{"formula": "Sr₂FeO₃Br", "sg": "P4/nmm", "xc": "r2SCAN+U+rVV10", "volume [Å³/atom]": 16.7, "experimental value": "volume 16.72 Å³/atom (diffraction)"}
{"formula": "Sr₂Ir₃O₈", "sg": "C2/m", "xc": "r2SCAN", "volume [Å³/atom]": 14.0}
{"formula": "Mn₂FeGa₃", "sg": "Cmce", "xc": "r2SCAN", "volume [Å³/atom]": 13.7}
{"formula": "Fe₅B₂", "sg": "Cmmm", "xc": "r2SCAN", "volume [Å³/atom]": 9.7}
{"formula": "Hf₂AlSi", "sg": "Amm2", "xc": "r2SCAN", "volume [Å³/atom]": 18.0}
{"formula": "As16S17", "sg": "P1", "xc": "HSE06+D3", "volume [Å³/atom]": 24.1}
{"formula": "AgIn₂Te₃I", "sg": "P1", "xc": "r2SCAN+rVV10", "volume [Å³/atom]": 35.5}
{"formula": "AlAsO₄·H₂O", "sg": "P1̄", "xc": "r2SCAN", "volume [Å³/atom]": 9.2}
{"formula": "Hf₃FeCo₈", "sg": "R3m", "xc": "r2SCAN", "volume [Å³/atom]": 13.1}
{"formula": "Mn₂FeB₂", "sg": "P4/mbm", "xc": "r2SCAN", "volume [Å³/atom]": 8.9}
{"formula": "La3YO6", "sg": "R-3", "xc": "r2SCAN", "volume [Å³/atom]": 17.5}
{"formula": "ordered GaTe₀.₂₅Se₀.₇₅", "sg": "P6₃mc", "xc": "r2SCAN+rVV10", "volume [Å³/atom]": 26.0}
{"formula": "Hg₂WO₄", "sg": "C2/c", "xc": "r2SCAN+U", "volume [Å³/atom]": 16.4}
{"formula": "Ti₆PdHg", "sg": "Pm3̄", "xc": "r2SCAN", "volume [Å³/atom]": 16.7}
{"formula": "NaBeAs", "sg": "P6₃/mmc", "xc": "r2SCAN+rVV10", "volume [Å³/atom]": 18.4, "experimental value": "volume 18.85 Å³/atom (diffraction)"}
{"formula": "Sn₅S₆", "sg": "C2/m", "xc": "r2SCAN", "volume [Å³/atom]": 26.8}